Calculated properties

* C6H6N4O2 (P-1), at 6 GPa: HSE06+D3 lattice parameter along the a axis 4.754 angstrom, unit cell dimension b 6.687 angstrom, length of lattice vector c 9.327 angstrom, mass per unit volume 2.010 g/cm3, mean distance to the closest neighbouring atom 1.150 angstrom, distance from nitrogen to the closest atom in its first coordination shell 1.010 angstrom; vs experiment: C6H6N4O2 (P-1): a = 5.025, b = 7.098, c = 10.12 Å (single crystal, 153 K, single-crystal diffraction, on the paper's own axes)
* VCo7 (P-6m2): GGA-PBEsol (remark: doubtful) net magnetization 0.9 μB per atom
* In2Al2PSb3 (P-4m2): GGA-PBEsol bulk modulus K 53 GPa
* Co2PtCu2Al3 (Pmm2): MACE-MPA-0 (machine-learned potential) bulk modulus K 169 GPa
* CaPdPO6 (P312): SevenNet-0 (machine-learned potential) minimum optical phonon frequency ω_min at the Γ point (imaginary modes negative) 139.6 cm⁻¹
* ZrSn2S4Se2 (Cm), +0.8% uniaxial strain along [010]: HSE06+D3 mean atomic volume 25 Å³ per atom
* Pt5Cu (P-62m): r2SCAN meta-GGA lattice parameter along the a axis 4.733 angstrom, length of lattice vector c 4.593 angstrom, mass per unit volume 19.36 g/cm3, mean distance to the closest neighbouring atom 2.732 angstrom, distance from platinum to the closest atom in its first coordination shell 2.732 angstrom, longest Pt–X distance (X = first-shell neighbor) 2.787 angstrom
* Pd8Mn (I4/mmm), no spin: GGA-PBEsol lattice parameter along the a axis 8.164 angstrom, length of lattice vector c 3.813 angstrom, mass per unit volume 11.84 g/cm3, mean distance to the closest neighbouring atom 2.663 angstrom
* Ta2WGe2 (P4/mbm), +1.5% biaxial strain in the (001) plane: PET-OMAD-S (machine-learned potential) strain energy Es 5.994 meV/atom, mean in-plane normal stress in the tension-positive convention 3.961 GPa
* Co2NiCu (P21/m), +3% uniaxial strain along [100]: SOGGA density of electronic states g(E) within roughly 0.2 eV on either side of the Fermi level 1.094 states/eV per atom, degree of spin polarisation around EF -69.03 %, highest spin magnetic moment among all atomic sites 1.646 Bohr magnetons
* Co3Pt2Fe3 (R-3m): r2SCAN meta-GGA net magnetization 2.0 μB per atom
* Cd4HgO5 (C2/m): AM05 (remark: doubtful: the average over energy may be far from the value at the Fermi level itself, and can even change the other way) density of electronic states g(E) within roughly 0.2 eV on either side of the Fermi level 0.290 states/eV per atom
* In2Al3P5 (R3m), -1% biaxial strain in the (0001) plane: GGA-PBEsol hole effective mass mh* harmonically averaged over directions 0.306 mₑ, strain energy Es 2.358 meV/atom, mean in-plane normal stress in the tension-positive convention -1.685 GPa
* SnPbSeTe (Pmmm), at 2 GPa: r2SCAN meta-GGA mean atomic volume 30 Å³ per atom
* Mn7Pd9 (I4/mmm): DFT-LDA density of electronic states g(E) within roughly 0.4 eV on either side of the Fermi level 0.474 states/eV per atom, degree of spin polarisation around EF 13.16 %, highest spin magnetic moment among all atomic sites 3.749 Bohr magnetons
* In5P2As2Sb (R3m): r2SCAN meta-GGA mean atomic volume 29 Å³ per atom
* PtAuNiGa (P4/nmm): HSE06 hybrid DFT heat of formation -0.3 eV/atom
* HfSnSe4 (P-1), P-1 order with 58% unlike pairs: r2SCAN+D3(BJ) mean atomic volume 26 Å³ per atom
* C4H12F4O2Se2Sn2 (P-1), at 1.5 GPa: PET-OMat-S+D3(BJ) (machine-learned potential) minimum optical phonon frequency ω_min at the Γ point (imaginary modes negative) 54.99 cm⁻¹
* gadolinium trihydride (GdH3) (P63/mmc): PET-OMat-S (machine-learned potential) mean atomic volume 10 Å³ per atom; vs experiment: GdH3 (P-3c1): volume 10.13 Å³/atom (diffraction)
* AuAlGeSe4 (I-4): GGA-PBEsol (remark: without LO-TO splitting) ω_max(Γ) 350 cm⁻¹
* Cu4HfZrSe6 (Pm), +1.6% uniaxial strain along [010], other dimensions held: HSE06+D3(BJ) calculated energy band gap 1.2 eV
* Sc3GaO (C2/c): MACE-MPA-0 (machine-learned potential) (remark: without LO-TO splitting) ω_max(Γ) 430 cm⁻¹
* B2 cobalt monosilicide, -1.6% uniaxial strain along [001]: N12 density of electronic states g(E) within roughly 0.2 eV on either side of the Fermi level 0.890 states/eV per atom, avg. Fermi velocity vF 2.646 10⁵ m/s, degree of spin polarisation around EF -47.06 %, highest spin magnetic moment among all atomic sites 0.436 Bohr magnetons, strain energy Es -0.322 meV/atom, uniaxial tensile stress (negative in compression) -0.619 GPa
* MnRhCoSi (F-43m), -3% biaxial strain in the (001) plane: GGA-PBEsol density of electronic states g(E) within roughly 0.2 eV on either side of the Fermi level 0.533 states/eV per atom, avg. Fermi velocity vF 3.442 10⁵ m/s, degree of spin polarisation around EF 1.91 %, highest spin magnetic moment among all atomic sites 3.243 Bohr magnetons, MCA energy (positive for easy-axis anisotropy) 0.144 meV/atom, magneto-crystalline anisotropy energy (MAE) per volume (positive values favour an easy axis) 1.954 MJ/m³
* ytterbium(II) iodide (YbI2) (Pnma), on the lattice of EuI2: PBEsol+U (remark: 4f levels left out) calculated energy band gap 3.3 eV
* YPd2Zn (R-3m): LAK (remark: doubtful: it includes the strain energy of another functional's geometry) heat of formation -0.7 eV/atom
* Pd3Al2Sn3 (R-3m): HSE06 hybrid DFT bulk modulus K 98 GPa
* LiInGa4Se8 (P-42m): PET-OMAD-S (machine-learned potential) bulk modulus K 33 GPa
* Mg6GaAl (P4/mmm): DFT-LDA (remark: doubtful: it includes the strain energy of another functional's geometry) heat of formation 0.0 eV/atom
* CuFeBr2I2 (P1): HSE03 (remark: doubtful) average electron effective mass 6.98 mₑ
* Be2Sn2P3Bi (C2): r2SCAN meta-GGA bulk modulus K 68 GPa